orthorhombic MnV₅O₆ [Pmm2, #25] was studied in r²SCAN+U, where its cell volume per atom equals 10 Å³/atom.

Within GGA-PBE, Ca5Au3 [I4/mcm] is found to have a cell volume per atom of 28 Å³/atom. Experiment gives it a volume of 27.83 Å³/atom (diffraction).

hexagonal LiCaN₂ [P6₃/mmc, #194] was studied in GGA-PBE, where its cell volume per atom equals 12 Å³/atom.

HfV2Ga4 [I4/mmm] was studied in r²SCAN, where its cell volume per atom equals 15 Å³/atom.

hexagonal AcPO₄ [P6₂22, #180] was studied in r²SCAN, where its cell volume per atom equals 18 Å³/atom.

Within GGA-PBE, trigonal molybdenum hemicarbide (Mo₂C) [P-3m1, #164] is found to have a cell volume per atom of 13 Å³/atom.

orthorhombic Ba₂ZnAs₂ [Ibam, #72] was studied in r²SCAN+rVV10, where its cell volume per atom equals 30 Å³/atom. In the lab, Ba2ZnAs2 (Ibam) shows a volume of 30.14 Å³/atom (200 K, diffraction).

Within GGA-PBE, PrRh2Ge2 [I4/mmm] is found to have a cell volume per atom of 19 Å³/atom. Experimentally, it has a volume of 17.95 Å³/atom (diffraction).